Relaxed structures from a DFT study of interstitial W in Bi2Te3 (R-3m)

They can include metastable forms and reference structures, such as a clean host or a free molecule. Learned potentials proposed many of the starting structures, and made any amorphous part.

A periodic cell (Bi20Te30W, atomic moments summing to 1.6 μB), relaxed in r2SCAN+rVV10 with forces of up to 0.13 eV/Å left:
51
Lattice="-10.9873 3.8061 0 -2.1975 6.3435 -10.4599 -2.1975 -8.8809 -10.4599" pbc="T T T"
Bi -13.203 0.027 -18.863
Bi -8.794 0.013 -18.824
Te -6.572 -1.303 -17.173
Te -11.043 -1.201 -17.085
Te -13.218 2.484 -17.059
Te -8.765 2.484 -17.006
Te -8.729 -2.635 -14.742
Te -13.232 -2.44 -14.383
Te -4.324 -2.488 -14.304
Te -11.024 1.336 -14.336
Te -6.559 1.304 -14.262
Te -8.798 5.097 -14.26
Te -13.224 5.08 -14.215
Bi -6.368 -4.003 -12.619
Bi -11.244 -3.912 -12.638
Bi -13.14 -0.004 -12.542
Bi -4.467 -0.042 -12.496
Bi -8.863 0.256 -12.49
Bi -11.029 3.817 -12.499
Bi -6.607 3.825 -12.494
Bi -13.213 7.59 -12.503
W -8.757 -2.569 -12.184
Te -8.791 -4.956 -10.542
Te -10.829 -1.344 -10.502
Te -6.749 -1.34 -10.512
Te -2.212 -1.317 -10.451
Te -10.998 6.37 -10.484
Te -6.645 6.4 -10.492
Te -4.312 -5.129 -10.384
Te -4.457 2.478 -10.444
Te -2.327 6.301 -10.436
Te -8.805 2.695 -10.31
Bi -4.442 5.05 -8.465
Bi -2.178 -6.358 -8.446
Bi -4.405 -2.603 -8.376
Bi -2.227 1.242 -8.441
Bi -10.979 1.27 -8.378
Bi -8.8 5.075 -8.388
Bi -6.667 1.238 -8.346
Bi -8.771 -2.546 -8.214
Te -2.226 -3.848 -6.68
Te -4.427 -0.056 -6.666
Te -11.03 3.76 -6.663
Te -2.251 3.779 -6.733
Te -6.656 3.729 -6.635
Te -8.849 -0.04 -6.537
Te -4.419 2.482 -3.962
Te -8.848 2.457 -3.915
Te -2.215 -1.255 -3.818
Bi -2.241 1.25 -2.134
Bi -6.637 1.279 -2.13

A periodic cell (Bi38Te57W), relaxed in r2SCAN+rVV10:
96
Lattice="-4.3949 10.1496 -10.4599 -15.3822 3.8061 0 -4.3949 12.687 10.4599" pbc="T T T"
Bi -17.631 12.739 -8.451
Bi -6.611 8.915 -8.388
Bi -13.194 12.711 -8.403
Bi -8.75 12.746 -8.37
Te -4.412 7.639 -6.702
Te -15.468 11.472 -6.72
Te -6.504 11.488 -6.703
Te -17.575 15.273 -6.732
Te -13.205 15.27 -6.697
Te -11.052 11.472 -6.641
Te -8.65 15.243 -6.639
Te -13.234 10.149 -4.298
Te -10.969 6.276 -3.849
Te -6.598 6.357 -3.769
Te -17.639 10.182 -3.835
Te -8.683 10.238 -3.843
Te -15.42 14.023 -3.817
Te -10.894 14.035 -3.83
Te -4.345 10.174 -3.742
Te -6.55 13.973 -3.718
Te -17.571 17.799 -3.721
Te -13.169 17.792 -3.726
Te -8.767 17.801 -3.738
Bi -13.182 5.117 -2.091
Bi -4.415 5.097 -2.061
Bi -15.604 8.75 -2.066
Bi -10.71 8.762 -2.091
Bi -6.539 8.918 -2.06
Bi -17.516 12.673 -2.074
Bi -8.795 12.695 -2.064
Bi -13.15 12.993 -2.05
Bi -8.784 5.061 -2.048
Bi -19.759 16.51 -2.003
Bi -15.379 16.539 -2.03
Bi -10.945 16.538 -2.036
Bi -6.582 16.509 -2.01
Bi -17.567 20.331 -1.987
Bi -13.185 20.327 -1.983
Bi -8.792 20.331 -2.001
W -13.156 10.167 -1.85
Te -13.148 7.807 -0.116
Te -15.199 11.336 -0.104
Te -11.1 11.352 -0.109
Te -6.593 3.812 0.036
Te -15.393 3.876 -0.02
Te -11.008 3.859 -0.003
Te -4.348 7.598 0.004
Te -6.606 11.423 0.004
Te -17.547 15.186 0.003
Te -8.803 15.227 0.024
Te -19.781 19.038 0.034
Te -10.996 19.067 0.048
Te -21.985 22.851 0.028
Te -17.596 22.858 0.049
Te -13.205 22.861 0.039
Te -2.335 3.745 0.107
Te -8.614 7.542 0.125
Te -15.385 19.069 0.052
Te -13.175 15.434 0.152
Bi -15.377 6.399 2.019
Bi -10.957 6.38 2.03
Bi -8.79 10.13 2.044
Bi -4.387 10.145 2.021
Bi -15.347 13.954 2.034
Bi -11.012 13.97 2.047
Bi -17.589 17.721 2.019
Bi -6.572 6.357 2.068
Bi -17.562 10.134 2.06
Bi -6.611 13.952 2.064
Bi -13.197 17.788 2.107
Bi -8.801 17.769 2.053
Bi -19.792 21.577 2.077
Bi -15.371 21.617 2.114
Bi -13.169 10.153 2.239
Te -17.57 12.694 3.744
Te -15.368 8.882 3.835
Te -10.942 8.874 3.834
Te -6.604 8.914 3.759
Te -13.179 12.723 3.834
Te -8.813 12.679 3.759
Te -15.399 16.442 3.764
Te -19.786 16.469 3.754
Te -10.99 16.469 3.776
Te -6.617 16.491 3.782
Te -17.597 20.23 3.756
Te -13.173 20.442 3.842
Te -19.795 18.961 6.615
Te -15.378 11.436 6.742
Te -10.985 11.432 6.744
Te -6.607 11.411 6.721
Te -17.584 15.221 6.73
Te -13.18 15.216 6.731
Te -8.815 15.222 6.706
Bi -6.602 13.95 8.4
Bi -15.379 13.973 8.459
Bi -10.976 13.97 8.471

A periodic cell (Bi20Te30W, charge +1, atomic moments summing to 0.9 μB), relaxed in r2SCAN+rVV10:
51
Lattice="-10.9873 3.8061 0 -2.1975 6.3435 -10.4599 -2.1975 -8.8809 -10.4599" pbc="T T T"
Te -15.342 1.26 -20.87
Bi -8.854 -0.064 -19.079
Bi -13.207 0.075 -18.808
Te -6.798 -1.189 -17.102
Te -8.814 2.285 -17.145
Te -13.247 2.557 -17.109
Te -10.879 -1.181 -16.984
W -8.793 -0.077 -15.345
Te -8.747 -2.696 -14.525
Te -13.16 -2.461 -14.313
Te -4.377 -2.485 -14.291
Te -6.586 1.283 -14.349
Te -10.97 1.386 -14.338
Te -8.774 5.119 -14.253
Te -13.153 5.122 -14.203
Bi -11.003 -3.791 -12.574
Bi -13.184 -0.017 -12.571
Bi -6.608 -3.739 -12.517
Bi -4.387 -0.051 -12.521
Bi -8.835 0.135 -12.525
Bi -6.613 3.839 -12.495
Bi -13.193 7.635 -12.47
Bi -10.94 3.918 -12.427
Te -4.387 -5.069 -10.525
Te -8.829 -5.033 -10.518
Te -6.601 -1.323 -10.479
Te -6.583 6.28 -10.538
Te -11.007 -1.278 -10.393
Te -2.216 -1.263 -10.425
Te -4.411 2.566 -10.396
Te -10.957 6.341 -10.425
Te -8.768 2.647 -10.343
Bi -2.214 -6.29 -8.43
Bi -8.851 -2.566 -8.431
Bi -4.353 -2.565 -8.407
Bi -6.594 1.195 -8.382
Bi -2.184 1.24 -8.389
Bi -8.743 5.025 -8.397
Bi -4.435 4.986 -8.382
Bi -10.961 1.281 -8.328
Te -2.184 -3.846 -6.642
Te -8.803 -0.076 -6.636
Te -4.41 -0.09 -6.633
Te -6.611 3.67 -6.646
Te -10.984 3.801 -6.613
Te -2.224 3.782 -6.646
Te -2.181 -1.264 -3.797
Te -8.793 2.573 -3.806
Te -4.37 2.577 -3.818
Bi -6.578 1.306 -2.087
Bi -2.211 1.284 -2.118

A periodic cell (Bi20Te30W, charge +6), relaxed in HSE06:
51
Lattice="-10.9873 3.8061 0 -2.1975 6.3435 -10.4599 -2.1975 -8.8809 -10.4599" pbc="T T T"
Te -4.399 -2.534 -20.901
Bi -8.812 -0.311 -18.945
Bi -13.179 0.022 -18.777
Te -11.009 -1.315 -17.072
Te -6.628 -1.33 -17.093
Te -13.195 2.546 -17.108
Te -8.846 2.607 -16.973
Te -13.189 -2.518 -14.29
Te -8.788 -2.458 -14.253
Te -4.4 -2.501 -14.313
Te -6.574 1.312 -14.265
Te -11.012 1.296 -14.219
Te -13.171 5.128 -14.183
Te -8.806 5.111 -13.807
Bi -13.287 -0.049 -12.619
Bi -4.505 -0.019 -12.623
Bi -11.018 -3.717 -12.52
Bi -6.6 -3.681 -12.54
Bi -8.825 -0.001 -12.502
Bi -11.247 3.681 -12.468
Bi -6.337 3.637 -12.418
Bi -13.074 7.705 -12.442
Te -6.567 -1.289 -10.481
Te -4.405 -5.114 -10.45
Te -8.811 -5.007 -10.394
Te -10.998 -1.266 -10.446
Te -4.377 2.491 -10.396
Te -8.745 2.571 -10.403
Te -10.977 6.359 -10.375
Te -6.619 6.365 -10.392
Te -2.236 -1.325 -10.348
Bi -4.404 -2.777 -8.636
Bi -9.008 -2.568 -8.597
Bi -6.623 1.481 -8.565
Bi -11.188 1.382 -8.502
Bi -1.917 1.478 -8.416
Bi -2.233 -6.382 -8.337
Bi -8.76 5.051 -8.298
Bi -4.334 5.081 -8.343
Te -2.231 -3.833 -6.703
Te -11.01 3.773 -6.647
Te -6.588 3.774 -6.633
Te -2.179 3.814 -6.59
Te -8.799 -0.071 -6.363
Te -4.469 -0.096 -6.414
W -6.621 -1.272 -5.885
Te -2.137 -1.279 -3.761
Te -8.748 2.629 -3.778
Te -4.36 2.594 -3.796
Bi -2.168 1.207 -2.1
Bi -6.522 1.618 -2.028

A periodic cell (Bi20Te30W, charge +5, net moment 1 μB), relaxed in HSE06 with forces of up to 0.12 eV/Å left:
51
Lattice="-10.9873 3.8061 0 -2.1975 6.3435 -10.4599 -2.1975 -8.8809 -10.4599" pbc="T T T"
Te -4.397 -2.542 -20.875
Bi -13.127 -0.05 -18.882
Bi -8.709 -0.03 -18.721
Te -13.188 2.508 -17.213
Te -10.955 -1.287 -17.084
Te -6.569 -1.337 -17.071
Te -11.001 1.264 -14.358
Te -13.158 -2.532 -14.312
Te -8.8 -2.505 -14.306
Te -4.371 -2.445 -14.306
Te -13.088 5.067 -14.287
Te -6.595 1.447 -14.171
Te -8.505 5.01 -14.219
Bi -13.278 -0.021 -12.664
Bi -10.913 3.702 -12.668
Bi -6.588 -3.746 -12.599
Bi -8.963 -0.078 -12.565
Bi -10.994 -3.805 -12.519
Bi -4.258 -0.008 -12.469
Bi -13.055 7.451 -12.503
Bi -6.473 3.96 -12.136
Te -4.409 -5.169 -10.598
Te -6.613 -1.206 -10.576
Te -13.162 2.558 -10.553
Te -8.741 -5.104 -10.503
Te -10.982 -1.265 -10.45
Te -10.973 6.303 -10.461
Te -8.777 2.512 -10.357
Te -4.332 2.518 -10.353
Te -6.529 6.416 -10.36
Bi -4.432 -2.536 -8.804
Bi -2.249 -6.611 -8.524
Bi -8.923 -2.389 -8.494
Bi -6.638 1.248 -8.45
Bi -2.022 1.298 -8.354
Bi -10.868 1.417 -8.353
Bi -4.362 4.967 -8.301
Bi -8.674 5.071 -8.288
Te -2.378 -3.686 -6.758
Te -4.394 -0.297 -6.751
Te -8.823 -0.019 -6.671
Te -6.565 -3.753 -6.613
Te -6.581 3.698 -6.617
Te -2.145 3.74 -6.615
Te -10.916 3.799 -6.586
W -4.395 -2.751 -5.291
Te -2.295 -1.41 -3.78
Te -4.362 2.613 -3.835
Te -8.746 2.541 -3.738
Bi -2.221 1.339 -2.133
Bi -6.497 1.484 -1.956

A periodic cell (Bi20Te30W, charge +4, net moment 2 μB), relaxed in HSE06:
51
Lattice="-10.9873 3.8061 0 -2.1975 6.3435 -10.4599 -2.1975 -8.8809 -10.4599" pbc="T T T"
Bi -13.168 -0.032 -18.883
Bi -8.764 -0.055 -18.791
Te -13.228 2.509 -17.204
Te -10.999 -1.288 -17.096
Te -6.617 -1.348 -17.096
Te -13.199 -2.543 -14.299
Te -8.832 -2.493 -14.301
Te -4.408 -2.455 -14.307
Te -11.041 1.276 -14.345
Te -13.129 5.08 -14.268
Te -6.611 1.492 -14.18
Te -8.61 5.001 -14.175
Bi -6.624 -3.74 -12.61
Bi -13.284 -0.006 -12.648
Bi -8.957 -0.038 -12.572
Bi -11.022 3.686 -12.6
Bi -11.027 -3.793 -12.509
Bi -4.322 0.016 -12.491
Bi -13.072 7.466 -12.458
Bi -6.53 3.865 -12.174
Te -4.444 -5.158 -10.577
Te -6.644 -1.24 -10.575
Te -13.178 2.546 -10.567
Te -8.773 -5.092 -10.494
Te -11.004 -1.252 -10.464
Te -10.992 6.308 -10.472
Te -8.826 2.506 -10.373
Te -4.368 2.48 -10.36
Te -2.237 6.345 -10.436
Te -6.565 6.406 -10.353
Bi -4.485 -2.649 -8.767
Bi -2.292 -6.538 -8.499
Bi -8.918 -2.416 -8.465
Bi -6.699 1.23 -8.444
Bi -2.047 1.288 -8.364
Bi -10.995 1.359 -8.326
Bi -4.386 4.99 -8.326
Bi -8.712 5.057 -8.285
Te -4.401 -0.228 -6.761
Te -2.409 -3.752 -6.745
Te -6.538 -3.721 -6.678
Te -8.878 -0.022 -6.661
Te -6.603 3.701 -6.628
Te -2.176 3.739 -6.634
Te -10.956 3.777 -6.59
W -4.414 -2.52 -5.241
Te -2.269 -1.373 -3.797
Te -4.396 2.591 -3.841
Te -8.769 2.542 -3.724
Bi -2.253 1.28 -2.16
Bi -6.519 1.441 -1.973

A periodic cell (Bi20Te30W, charge +3, net moment 3 μB), relaxed in HSE06:
51
Lattice="-10.9873 3.8061 0 -2.1975 6.3435 -10.4599 -2.1975 -8.8809 -10.4599" pbc="T T T"
Bi -13.174 -0.038 -18.88
Bi -8.765 -0.072 -18.839
Te -13.223 2.495 -17.192
Te -6.624 -1.362 -17.122
Te -11.001 -1.3 -17.11
Te -13.197 -2.528 -14.286
Te -8.822 -2.488 -14.281
Te -4.392 -2.463 -14.283
Te -11.016 1.287 -14.316
Te -13.133 5.079 -14.268
Te -6.596 1.408 -14.181
Te -8.656 5.039 -14.212
Bi -6.613 -3.748 -12.587
Bi -13.256 -0.003 -12.625
Bi -10.994 3.72 -12.584
Bi -11.024 -3.79 -12.515
Bi -8.925 -0.025 -12.547
Bi -4.323 0.02 -12.479
Bi -13.11 7.49 -12.492
Bi -6.572 3.823 -12.269
Te -4.425 -5.149 -10.555
Te -8.778 -5.096 -10.496
Te -10.995 -1.272 -10.453
Te -6.634 -1.238 -10.538
Te -13.169 2.543 -10.55
Te -11.005 6.325 -10.482
Te -8.832 2.508 -10.385
Te -4.378 2.485 -10.395
Te -2.235 6.343 -10.44
Te -6.585 6.398 -10.378
Bi -4.441 -2.578 -8.664
Bi -2.279 -6.522 -8.486
Bi -6.689 1.229 -8.454
Bi -8.89 -2.438 -8.44
Bi -2.088 1.269 -8.387
Bi -11.006 1.332 -8.349
Bi -4.398 4.995 -8.348
Bi -8.743 5.054 -8.311
Te -4.42 -0.158 -6.751
Te -6.545 -3.753 -6.67
Te -2.355 -3.794 -6.721
Te -8.866 -0.026 -6.664
Te -2.19 3.734 -6.654
Te -6.619 3.713 -6.649
Te -10.983 3.766 -6.617
W -4.407 -2.547 -5.238
Te -2.27 -1.342 -3.801
Te -4.389 2.608 -3.814
Te -8.777 2.556 -3.741
Bi -2.248 1.318 -2.097
Bi -6.535 1.424 -1.99

A periodic cell (Bi20Te30W, charge +2, net moment 2 μB), relaxed in HSE06:
51
Lattice="-10.9873 3.8061 0 -2.1975 6.3435 -10.4599 -2.1975 -8.8809 -10.4599" pbc="T T T"
Bi -13.173 -0.02 -18.841
Bi -8.796 -0.028 -18.804
Te -11.033 -1.335 -17.105
Te -6.65 -1.334 -17.139
Te -13.211 2.486 -17.142
Te -13.318 -2.616 -14.386
Te -4.409 -2.42 -14.284
Te -11.02 1.287 -14.299
Te -6.62 1.345 -14.28
Te -8.831 5.089 -14.263
Te -13.198 5.155 -14.274
Te -8.806 -2.511 -14.25
Bi -10.978 -3.916 -12.577
Bi -4.433 0.055 -12.576
Bi -11.052 3.793 -12.613
Bi -6.579 -3.674 -12.513
Bi -8.842 0.026 -12.546
Bi -13.266 0.079 -12.533
Bi -6.676 3.805 -12.52
Bi -13.158 7.632 -12.494
Te -2.25 -1.384 -10.585
Te -8.861 -5.075 -10.522
Te -11.048 -1.255 -10.476
Te -6.614 -1.301 -10.535
Te -8.798 2.529 -10.493
Te -4.406 2.557 -10.461
Te -11.001 6.352 -10.534
Te -4.428 -5.029 -10.407
Te -6.622 6.324 -10.404
Te -2.194 6.305 -10.415
Bi -11.07 1.104 -8.516
Bi -2.235 -6.415 -8.38
Bi -8.813 -2.577 -8.447
Bi -4.407 -2.616 -8.435
Bi -2.179 1.114 -8.413
Bi -6.65 1.336 -8.43
Bi -4.437 5.008 -8.443
Bi -8.823 5.105 -8.375
Te -8.849 -0.055 -6.758
Te -2.251 -3.882 -6.705
Te -6.64 -3.835 -6.686
Te -6.656 3.76 -6.68
Te -4.467 -0.03 -6.6
Te -11.024 3.71 -6.597
Te -2.254 3.922 -6.489
W -2.226 1.337 -5.548
Te -2.2 -1.073 -3.797
Te -8.759 2.516 -3.808
Te -4.221 2.476 -3.798
Bi -6.618 1.196 -2.062
Bi -2.167 1.3 -1.904

A periodic cell (Bi20Te30W, charge -1, net moment 1 μB), relaxed in HSE06:
51
Lattice="-10.9873 3.8061 0 -2.1975 6.3435 -10.4599 -2.1975 -8.8809 -10.4599" pbc="T T T"
Bi -13.185 -0.096 -18.863
Bi -8.752 0.083 -18.881
Te -6.586 -1.309 -17.191
Te -13.219 2.499 -17.226
Te -10.965 -1.279 -17.127
Te -4.428 -2.484 -14.351
Te -13.178 -2.482 -14.274
Te -8.77 -2.506 -14.314
Te -10.982 1.342 -14.339
Te -6.687 1.356 -14.3
Te -13.155 5.109 -14.324
Te -8.791 5.121 -14.251
Bi -8.813 -0.035 -12.577
Bi -4.467 0.003 -12.604
Bi -13.197 0.082 -12.632
Bi -10.976 3.82 -12.599
Bi -13.134 7.535 -12.596
Bi -6.602 -3.785 -12.542
Bi -10.965 -3.723 -12.498
Bi -6.669 3.733 -12.411
Te -2.309 -1.246 -10.691
Te -11.021 -1.314 -10.607
Te -6.61 -1.234 -10.551
Te -4.45 2.547 -10.565
Te -8.782 -5.066 -10.482
Te -4.391 -5 -10.514
Te -13.164 -5.055 -10.431
Te -8.866 2.492 -10.422
Te -10.99 6.282 -10.425
Te -6.565 6.312 -10.403
Bi -2.195 -6.496 -8.584
Bi -6.733 1.225 -8.566
Bi -8.778 -2.516 -8.439
Bi -11.344 1.278 -8.362
Bi -4.376 4.969 -8.368
Bi -2.304 0.976 -8.326
Bi -8.771 5.09 -8.321
Bi -4.011 -2.331 -8.239
Te -8.901 0.021 -6.779
Te -6.592 -3.778 -6.732
Te -6.586 3.685 -6.706
Te -2.17 3.683 -6.683
Te -2.19 -3.967 -6.357
W -1.92 -1.173 -6.431
Te -4.45 0.125 -6.398
Te -10.722 3.923 -6.029
Te -2.238 -1.215 -3.703
Te -8.694 2.476 -3.731
Te -4.372 2.59 -3.741
Bi -6.589 1.213 -1.979
Bi -2.195 1.436 -1.961

A periodic cell (Bi20Te30W, charge -2, net moment 2 μB), relaxed in HSE06:
51
Lattice="-10.9873 3.8061 0 -2.1975 6.3435 -10.4599 -2.1975 -8.8809 -10.4599" pbc="T T T"
Bi -13.204 -0.088 -18.866
Bi -8.755 0.076 -18.886
Te -6.587 -1.303 -17.181
Te -13.213 2.518 -17.225
Te -10.969 -1.269 -17.146
Te -4.425 -2.483 -14.352
Te -13.167 -2.499 -14.282
Te -8.78 -2.513 -14.302
Te -10.996 1.346 -14.337
Te -6.692 1.353 -14.301
Te -13.143 5.122 -14.3
Te -8.79 5.114 -14.243
Bi -8.81 -0.031 -12.575
Bi -4.454 0.008 -12.6
Bi -13.201 0.054 -12.642
Bi -10.972 3.81 -12.588
Bi -13.136 7.564 -12.572
Bi -6.601 -3.79 -12.547
Bi -10.981 -3.722 -12.476
Bi -6.653 3.737 -12.396
Te -2.318 -1.239 -10.677
Te -11.024 -1.291 -10.59
Te -6.639 -1.221 -10.585
Te -4.428 2.539 -10.561
Te -8.774 -5.06 -10.483
Te -4.385 -5.001 -10.519
Te -13.166 -5.046 -10.431
Te -8.853 2.517 -10.443
Te -10.981 6.307 -10.446
Te -6.546 6.309 -10.403
Bi -6.725 1.248 -8.557
Bi -2.188 -6.414 -8.527
Bi -8.774 -2.504 -8.429
Bi -4.367 4.992 -8.368
Bi -4.077 -2.303 -8.261
Bi -2.253 0.921 -8.288
Bi -11.325 1.295 -8.338
Bi -8.82 5.083 -8.334
Te -8.876 0.019 -6.765
Te -6.6 -3.792 -6.727
Te -6.602 3.703 -6.722
Te -2.162 3.7 -6.677
Te -4.499 0.098 -6.458
W -1.998 -1.278 -6.448
Te -2.163 -4.036 -6.307
Te -10.675 3.854 -6.143
Te -2.229 -1.205 -3.72
Te -8.678 2.49 -3.725
Te -4.361 2.578 -3.746
Bi -6.596 1.218 -1.975
Bi -2.189 1.427 -1.951

A periodic cell (Bi20Te30W, charge -4), relaxed in HSE06:
51
Lattice="-10.9873 3.8061 0 -2.1975 6.3435 -10.4599 -2.1975 -8.8809 -10.4599" pbc="T T T"
Bi -13.263 -0.02 -18.866
Bi -8.74 0.091 -18.933
Te -13.22 2.65 -17.289
Te -11.005 -1.3 -17.212
Te -6.574 -1.177 -17.247
Te -13.182 -2.623 -14.422
Te -4.449 -2.454 -14.378
Te -10.971 1.353 -14.433
Te -8.801 -2.503 -14.332
Te -6.725 1.308 -14.274
Te -13.072 5.133 -14.189
Bi -13.163 0.014 -12.801
Bi -11.013 -3.825 -12.605
Bi -8.834 -0.038 -12.598
Bi -4.42 0.02 -12.579
Bi -10.878 3.825 -12.61
Bi -6.61 -3.747 -12.522
Bi -13.12 7.672 -12.424
Bi -6.678 3.712 -12.289
Te -13.139 2.439 -10.901
Te -11 -1.411 -10.761
Te -4.356 -4.954 -10.587
Te -6.665 -1.159 -10.62
Te -4.422 2.576 -10.561
Te -8.799 -5.059 -10.538
Te -13.18 -4.967 -10.454
Te -10.985 6.251 -10.405
Te -6.573 6.299 -10.433
Te -8.736 2.415 -10.338
Bi -2.059 -5.845 -8.473
Bi -8.722 -2.518 -8.456
Bi -3.916 -2.144 -8.524
Bi -11.68 1.041 -8.41
Bi -6.529 1.125 -8.354
Bi -8.838 4.982 -8.366
Bi -2.6 0.68 -8.297
Bi -4.32 5.125 -8.345
Te -6.552 -3.791 -6.847
Te -8.816 -0.069 -6.78
Te -6.569 3.701 -6.699
Te -2.187 3.813 -6.698
W -2.144 -1.377 -6.352
Te -10.83 3.602 -6.192
Te -4.376 0.159 -5.938
Te -2.291 -3.924 -5.824
Te -6.52 -1.209 -3.786
Te -8.694 2.386 -3.795
Te -4.387 2.644 -3.716
Te -2.209 -1.203 -3.583
Bi -6.613 1.222 -1.955
Bi -2.166 1.451 -1.972

A periodic cell (Bi20Te30W, charge -3, net moment 1 μB), relaxed in HSE06:
51
Lattice="-10.9873 3.8061 0 -2.1975 6.3435 -10.4599 -2.1975 -8.8809 -10.4599" pbc="T T T"
Bi -13.229 -0.074 -18.855
Bi -8.783 0.128 -18.9
Te -13.258 2.55 -17.277
Te -10.991 -1.287 -17.162
Te -6.611 -1.215 -17.203
Te -13.208 -2.563 -14.352
Te -8.834 -2.508 -14.379
Te -4.482 -2.469 -14.407
Te -11.048 1.406 -14.406
Te -6.655 1.373 -14.333
Te -13.102 5.114 -14.249
Te -8.796 5.123 -14.213
Bi -8.855 -0.006 -12.663
Bi -4.451 0.025 -12.653
Bi -13.226 0.053 -12.735
Bi -6.675 -3.709 -12.571
Bi -11.02 -3.739 -12.522
Bi -10.905 3.774 -12.504
Bi -13.11 7.502 -12.502
Bi -6.67 3.718 -12.364
Te -2.273 -1.364 -10.748
Te -11.062 -1.246 -10.655
Te -6.75 -1.194 -10.73
Te -4.424 -4.954 -10.559
Te -4.459 2.541 -10.573
Te -8.82 -5.051 -10.502
Te -13.173 -5.035 -10.457
Te -8.799 2.467 -10.471
Te -11.012 6.244 -10.358
Te -6.566 6.299 -10.389
Bi -2.239 -6.357 -8.595
Bi -8.807 -2.473 -8.477
Bi -4.192 -1.969 -8.417
Bi -11.312 1.345 -8.382
Bi -6.066 0.702 -8.331
Bi -2.436 0.868 -8.274
Bi -8.735 4.984 -8.313
Bi -4.412 5.003 -8.299
Te -6.594 -3.701 -6.821
Te -8.737 -0.019 -6.835
Te -6.552 3.702 -6.685
Te -2.198 3.713 -6.67
Te -2.08 -3.977 -6.401
W -2.085 -1.258 -6.422
Te -10.741 3.717 -6.108
Te -4.274 0.26 -5.852
Te -8.686 2.473 -3.702
Te -4.418 2.605 -3.665
Te -2.169 -1.272 -3.649
Bi -6.622 1.209 -1.91
Bi -2.205 1.456 -1.924

A periodic cell (Bi20Te30W, charge +2, net moment 4 μB), relaxed in HSE06:
51
Lattice="-10.9873 3.8061 0 -2.1975 6.3435 -10.4599 -2.1975 -8.8809 -10.4599" pbc="T T T"
Te -4.412 -2.521 -20.884
Bi -13.167 -0.028 -18.874
Bi -8.756 -0.046 -18.828
Te -13.219 2.505 -17.185
Te -10.977 -1.281 -17.112
Te -6.619 -1.334 -17.113
Te -13.19 -2.523 -14.274
Te -8.801 -2.48 -14.278
Te -4.381 -2.45 -14.268
Te -11.01 1.306 -14.303
Te -6.572 1.401 -14.193
Te -8.649 5.044 -14.213
Te -13.132 5.114 -14.249
Bi -6.591 -3.742 -12.578
Bi -13.221 -0.005 -12.592
Bi -8.89 0 -12.551
Bi -10.981 3.734 -12.561
Bi -11 -3.776 -12.513
Bi -4.329 0.026 -12.478
Bi -13.098 7.532 -12.5
Bi -6.541 3.861 -12.276
Te -8.767 -5.09 -10.504
Te -4.411 -5.115 -10.543
Te -10.999 -1.251 -10.466
Te -6.634 -1.235 -10.528
Te -13.152 2.557 -10.532
Te -10.969 6.327 -10.461
Te -8.818 2.518 -10.394
Te -4.347 2.505 -10.398
Te -6.569 6.386 -10.383
Bi -4.439 -2.589 -8.649
Bi -2.267 -6.5 -8.483
Bi -8.871 -2.456 -8.426
Bi -6.651 1.244 -8.448
Bi -10.989 1.342 -8.365
Bi -2.091 1.268 -8.376
Bi -4.39 5.013 -8.349
Bi -8.748 5.082 -8.336
Te -2.334 -3.777 -6.713
Te -6.533 -3.749 -6.672
Te -4.41 -0.129 -6.732
Te -8.836 -0.036 -6.677
Te -6.6 3.721 -6.657
Te -2.179 3.749 -6.649
Te -10.958 3.771 -6.623
W -4.391 -2.536 -5.233
Te -2.25 -1.324 -3.792
Te -4.361 2.605 -3.812
Te -8.749 2.57 -3.739
Bi -2.225 1.317 -2.098
Bi -6.516 1.425 -1.984

A periodic cell (Bi20Te30W, charge +2, net moment 2 μB), relaxed in HSE06:
51
Lattice="-10.9873 3.8061 0 -2.1975 6.3435 -10.4599 -2.1975 -8.8809 -10.4599" pbc="T T T"
Te -4.418 -2.52 -20.895
Bi -13.167 -0.021 -18.887
Bi -8.734 -0.015 -18.825
Te -13.213 2.513 -17.185
Te -10.985 -1.267 -17.116
Te -6.604 -1.332 -17.12
Te -13.181 -2.537 -14.27
Te -8.798 -2.473 -14.276
Te -4.378 -2.462 -14.269
Te -10.992 1.308 -14.306
Te -13.126 5.095 -14.266
Te -6.553 1.433 -14.185
Te -8.621 5.068 -14.212
Bi -6.596 -3.748 -12.573
Bi -13.232 -0.005 -12.603
Bi -10.971 3.75 -12.584
Bi -10.999 -3.783 -12.5
Bi -8.879 0.002 -12.543
Bi -4.313 0.035 -12.471
Bi -13.127 7.52 -12.518
Bi -6.561 3.883 -12.29
Te -4.411 -5.154 -10.574
Te -8.761 -5.091 -10.491
Te -10.964 -1.272 -10.455
Te -6.618 -1.231 -10.538
Te -13.152 2.547 -10.54
Te -11.004 6.348 -10.471
Te -8.817 2.529 -10.386
Te -4.363 2.502 -10.388
Te -6.57 6.424 -10.352
Bi -4.42 -2.613 -8.636
Bi -2.266 -6.483 -8.489
Bi -6.668 1.235 -8.455
Bi -8.841 -2.444 -8.408
Bi -2.102 1.268 -8.383
Bi -4.385 5.019 -8.353
Bi -10.997 1.326 -8.341
Bi -8.736 5.082 -8.324
Te -2.36 -3.8 -6.714
Te -4.429 -0.162 -6.741
Te -8.842 -0.018 -6.659
Te -6.603 3.732 -6.657
Te -2.183 3.743 -6.651
Te -6.523 -3.722 -6.607
Te -10.976 3.769 -6.62
W -4.391 -2.537 -5.233
Te -2.26 -1.352 -3.858
Te -4.377 2.603 -3.806
Te -8.756 2.563 -3.741
Bi -2.247 1.285 -2.1
Bi -6.518 1.409 -1.978
